DFT results

Task: estimate the PET-OMat-S (machine-learned potential) result for Al2CS (P-4m2, No. 115) (at a pressure of 6 GPa).
Answer: volume per atom 14.7 Å^3/atom

Q: What does mBJ give for ordered Cs0.5Rb0.5AlS2 (C2, No. 5)?
A: The theoretical minimum direct band gap is 5.187 eV.

Task: estimate the rev-vdW-DF2 result for AlFeO2Sc6 (Fm-3m, No. 225).
Answer: electronic density of states near the Fermi level (within about 0.4 eV) 0.908 states/eV per atom, electron spin polarization in an energy window around EF -23.15 % and largest local spin magnetic moment μ_spin 2.514 μB

Task: estimate the PBEsol result for GaPtZr (P63/mmc, No. 194).
Answer: volume per atom 16.7 Å^3/atom

Task: estimate the HSE06 result for black orthorhombic CsI3Pb (-2.4% axial strain along [100] at fixed cross-section).
Answer: theoretical minimum direct band gap 3.274 eV

Q: What does PBEsol give for InGa5Bi6 (P3m1) (-2% biaxial strain in the (0001) plane)?
A: The volume per atom is 32.0 Å^3/atom.

Q: What does PBEsol give for Cu4MnSe4 (I-42m, No. 121) (at a pressure of 8 GPa)?
A: The minimum optical phonon frequency ω_min at the Γ point (imaginary modes negative) is 51.59 cm^-1.

Q: What does PBEsol give for Al3InN3P (Pm, No. 6)?
A: The volume per atom is 13.6 Å^3/atom.

Task: estimate the RPA@r2SCAN result for AgNCO (Cmcm).
Answer: formation enthalpy 0.46 eV/atom

Q: What does r2SCAN+D3(BJ) give for gamma-NOTa (-2.4% (001) biaxial strain)?
A: The minimum optical phonon frequency ω_min at the Γ point (imaginary modes negative) is 83.97 cm^-1, the mean electronic dielectric constant ε∞ is 6.637 and the n_avg (long-wavelength limit, mean over directions) is 2.576.

Task: estimate the PBEsol result for AlAu2SnSr (Imm2, No. 44).
Answer: electronic density of states near the Fermi level (within about 0.2 eV) 0.482 states/eV per atom, G_VRH 21.10 GPa, Young's modulus E in the Hill approximation 57.53 GPa, Poisson's ratio from the Hill-averaged bulk and shear moduli 0.363, longitudinal sound speed in the polycrystalline material 3.268 km s⁻¹ and polycrystalline shear wave velocity 1.515 km s⁻¹

Q: What does r2SCAN give for PtCoNi2Si2 (P4mm) (on the lattice of PtPdNi2Si2)?
A: The nearest-neighbor distance averaged over all atoms is 2.304 Å and the mean distance d_avg of the 13 nearest atoms from the Co site is 2.759 Å.

Task: estimate the AM05 result for LaPdAs (F-43m).
Answer: average electron effective mass 0.40 m_0

Task: estimate the PBEsol result for BaCaNi (P21/m, No. 11) (remark: without LO-TO splitting).
Answer: highest Γ-point phonon frequency 182 cm^-1

Task: estimate the HSE06 result for GeMnZn (I4/mmm, No. 139).
Answer: electronic density of states near the Fermi level (within about 0.4 eV) 0.207 states/eV per atom, electron spin polarization in an energy window around EF 22.31 % and largest local spin magnetic moment μ_spin 4.107 μB

Task: estimate the HSE06 result for rocksalt AsIn (+1% (001) biaxial strain).
Answer: volume per atom 23.3 Å^3/atom
When unstrained AsIn (F-43m) is measured, the volume is 27.79 Å³/atom (diffraction).

Q: What does PET-OMAD-S (machine-learned potential) give for CuGaO2 (I-42d, No. 122)?
A: The minimum optical phonon frequency ω_min at the Γ point (imaginary modes negative) is -42.90 cm^-1.

Q: What does SOGGA give for LiSbSr (P4/nmm, No. 129) (remark: without LO-TO splitting)?
A: The highest Γ-point phonon frequency is 367 cm^-1.

Task: estimate the HSE06 result for B3P2Sb (Imm2, No. 44).
Answer: theoretical minimum direct band gap 1.439 eV

Q: What does SevenNet-l3i5 (machine-learned potential) give for In2N4ScY (I-4m2, No. 119)?
A: The formation enthalpy is -0.75 eV/atom.

Task: estimate the r2SCAN result for Ge2Si3Sn (I-4m2, No. 119) (under uniaxial strain of -1.2% in the [001] direction).
Answer: unit-cell edge length a 4.033 Å, cell parameter along the c axis 16.94 Å, ρ_calc 4.198 g/cm^3, nearest-neighbor distance averaged over all atoms 2.433 Å, shortest Sn–X distance (X in the first shell) 2.582 Å and maximum first-shell bond length around tin 2.582 Å

Q: What does PBEsol give for AsKLi2 (R3m, No. 160)?
A: The volume per atom is 24.9 Å^3/atom.

Task: estimate the HSE06 result for Au3Cs3P2 (R-3m, No. 166).
Answer: unit-cell edge length a 6.743 Å, cell parameter along the c axis 20.36 Å, ρ_calc 6.534 g/cm^3, nearest-neighbor distance averaged over all atoms 2.868 Å, shortest Au–X distance (X in the first shell) 2.387 Å and maximum first-shell bond length around gold 2.387 Å

Task: estimate the AM05 result for ZnGaNO (Pmc21).
Answer: theoretical band gap 1.29 eV